Compound  Symmetry  System  experimental value  Theory  Remark  Result
rhombohedral PdCu2Zn2  R-3m  -  -  PET-OMat-S (machine-learned potential)  -  shear modulus (Hill average) 31.03 GPa; Young's modulus (Hill average) 85.96 GPa; elastic constant C11 203.5 GPa; elastic constant C12 98.05 GPa; elastic constant C13 86.03 GPa; elastic constant C33 179.1 GPa
tetragonal Co2NiAl3  P4/mmm  -  -  rev-vdW-DF2+SOC  -  density of states within about 0.2 eV of the Fermi level 0.594 states/eV per atom
cubic Zn3CuS4  P-43m  -  -  HSEsol  -  density of states within about 0.2 eV of the Fermi level 0.443 states/eV per atom
rhombohedral V4WC4O  R-3m  -  -  GGA-PBEsol  -  density of states within about 0.2 eV of the Fermi level 0.640 states/eV per atom; shear modulus (Hill average) 137.1 GPa; Young's modulus (Hill average) 357.8 GPa; elastic constant C11 526.9 GPa; elastic constant C12 182.1 GPa; elastic constant C13 217.7 GPa
RbGeCl3  Pmn21  -  -  PET-MAD-S 1.6 (machine-learned potential)  -  lowest optical phonon at the zone centre (negative if imaginary) -114.1 cm⁻¹
orthorhombic Ba2PbBi2  Cmc2_1  -  -  PET-OMat-S (machine-learned potential)  without LO-TO splitting  highest zone-center phonon frequency 99 cm-1
rhombohedral silver(I) oxide  R-3m  +1.2% biaxial strain in the (0001) plane  unstrained Ag2O (Pn-3m): volume = 17.98 Å³/atom (diffraction)  SOGGA11  -  volume 15.2 Å³/atom
rhombohedral TiBiO3  R-3c  -  -  GGA-PBEsol  -  formation energy -2.10 eV/atom
monoclinic Ru2CuAl6  C2/c  -1.5% uniaxial strain along [010]  -  r2SCAN meta-GGA  -  density of states within about 0.4 eV of the Fermi level 0.445 states/eV per atom; energy relative to the unstrained cell 0.889 meV/atom; uniaxial stress, positive in tension -0.873 GPa
hexagonal Co4ZnGaN2  P-6m2  -  -  GGA-PBEsol  -  elastic constant C33 374.2 GPa; elastic constant C44 80.88 GPa; Poisson's ratio (Hill average) 0.335; longitudinal speed of sound in a polycrystal 6.037 km/s; transverse speed of sound in a polycrystal 3.008 km/s; elastic Debye temperature 467.6 K
orthorhombic Al2ZrO5  Cmcm  -  -  GGA-PBEsol  -  transverse speed of sound in a polycrystal 4.317 km/s; elastic Debye temperature 642.9 K
monoclinic In4S4TeSe  Cm  -  -  PET-MAD-S 1.6+D3(BJ) (machine-learned potential)  -  shear modulus (Hill average) 10.36 GPa; Young's modulus (Hill average) 28.26 GPa; Poisson's ratio (Hill average) 0.364